DFT results

ruthenium nickel chloride (RuNiCl6), 2D sheet, under an in-plane biaxial strain of -0.5% by LDA → calculated band gap 0.4 eV
zirconium niobium nitride (ZrNb2N3) (P-3m1, No. 164) by WC → density of states within about 0.2 eV of the Fermi level 0.440 states/eV per atom
Mn-Fe-Pt-Ni compound MnFePtNi (P4mm, No. 99) by PET-OMat-S (machine-learned potential) → lowest optical phonon at the zone centre (negative if imaginary) 100.5 cm⁻¹
zinc indium oxide (ZnIn2O4) (Pnma, No. 62), [100] axis strained uniaxially by +2.4% by MACE-MPA-0 (machine-learned potential) → energy relative to the unstrained cell 4.005 meV/atom, uniaxial stress, positive in tension 4.048 GPa
MgAl2S2Se2 (R-3m, No. 166), -0.8% isotropic strain within the (0001) plane by PBE+D3(BJ) → hole mass (harmonic mean over directions) 0.941 m_e, energy relative to the unstrained cell 1.170 meV/atom, mean in-plane stress, positive in tension -1.030 GPa
2H-WS2 (P63/mmc) by GW (G₀W₀@PBE) → calculated band gap 1.4 eV [lab value: band gap 1.4 eV (bulk, indirect)]
full-Heusler VFe2Al, -1% isotropic strain within the (110) plane by WC (remark: without LO-TO splitting) → highest zone-center phonon frequency 405 cm⁻¹
W2SeTe3 (P-6m2, No. 187), P3m1 configuration, 15% heteroatomic pairs by optB88-vdW (remark: doubtful: it includes the strain energy of another functional's geometry) → energy relative to the P3m1 order with 20% unlike pairs 2.630 meV/atom
Ca2ZnO2Cl2 (I4/mmm, No. 139), at 10 gigapascals by PBEsol+D3 → calculated smallest direct gap 3.290 eV
Al4B4N4As3P (P-6m2), +4.5% biaxial strain in the (0001) plane by PBE+D3(BJ) (remark: without LO-TO splitting) → highest zone-center phonon frequency 841 cm⁻¹
gold indium telluride (AuInTe2), 2D sheet by GGA-PBE → lowest optical phonon at the zone centre (negative if imaginary) 22.67 cm⁻¹
body-centered cubic Li by PET-OMat-S (machine-learned potential) → bulk modulus 13 GPa [lab value: bulk modulus 11.6 GPa (isothermal)]
TaSiC2 (P3m1, No. 156) by GGA-PBEsol → density of states within about 0.4 eV of the Fermi level 0.302 states/eV per atom
SnHgSTe (R3m, No. 160) by HSE (remark: doubtful: the step to a band edge, which was taken from another method's bands, may not hold here) → calculated smallest direct gap 0.744 eV
CdHgSSe (R3m, No. 160), [0001] axis strained uniaxially by +0.8% by Stillinger-Weber (force field) (remark: without LO-TO splitting) → highest zone-center phonon frequency 343 cm⁻¹
cubic LaFeO3, at 5 gigapascals by MACE-MPA-0 (machine-learned potential) → volume 12 Å³ per atom [lab value: LaFeO3 (Pnma) at ambient pressure: volume 12.10 Å³/atom (50 K, diffraction)]